Calculated properties

C2 Cr1 Ti1 (R-3m) / GGA-PBE (remark: doubtful) / formation energy: -0.4 eV per atom
As3 Br2 I1 Nb3 (Cm) / GGA-PBE / formation energy: -0.3 eV per atom
C1 N5 Ti6 (Cmmm) / r²SCAN / formation energy: -1.8 eV per atom
Ag4 Cs1 K3 Te8 Ti2 (Amm2) / GGA-PBEsol / formation energy: -0.7 eV per atom
Cl6 Cs1 In1 Li1 Rb1 (F-43m) / GGA-PBEsol / formation energy: -1.7 eV per atom
Al1 As1 B3 N2 P1 (Cm) / r²SCAN / formation energy: -0.2 eV per atom
L12 Cu3Pt / GGA-PBE (remark: doubtful: it includes the strain energy of another functional's geometry) / formation energy: -0.1 eV per atom [expt.: formation enthalpy -43.19 kJ/mol (powder, direct synthesis calorimetry)]
Mg1 Sc3 (Imm2) / GGA-PBEsol / formation energy: 0.0 eV per atom
trimagnesium diarsenide (Mg3As2) (Pn-3m) / PBEsol+D3(BJ) / formation energy: -0.4 eV per atom [expt.: Mg3As2 (phase not stated): formation enthalpy -371.5 kJ/mol (298 K)]
Br11 Cl1 Cs4 Pb4 (Pm) / PET-OMAD-S+D3(BJ) (machine-learned potential) / formation energy: -1.5 eV per atom
Ga2 S1 Se1 (R3m) / MACE-MPA-0+D3(BJ) (machine-learned potential) / formation energy: -0.6 eV per atom
dilithium carbonate (Li2CO3) (C2/m) / r²SCAN (remark: doubtful: it includes the strain energy of another functional's geometry) / formation energy: -1.9 eV per atom [expt.: Li2CO3 (monoclinic, C2/c): formation enthalpy -1215.5 kJ/mol (298 K)]
Nb1 O6 Sb5 (I4/mmm) / r2SCAN+rVV10 / formation energy: -0.8 eV per atom
Sc2InGaO6 (R3) / SevenNet-l3i5+D3(BJ) (machine-learned potential) / formation energy: -2.7 eV per atom
Zn4Zr2SiGeN8 (P1) / PET-MAD-S 1.6+D3(BJ) (machine-learned potential) / formation energy: -0.9 eV per atom
delafossite CuInO2 (R-3m) / GGA-PBEsol / formation energy: -1.2 eV per atom